r2SCAN predicts that FeB-type HfSi [Pnma] (at 5 GPa) has a volume of 16.4 Å³ per atom. Experimentally, HfSi (Pnma) at ambient pressure has a volume of 16.97 Å³/atom (diffraction).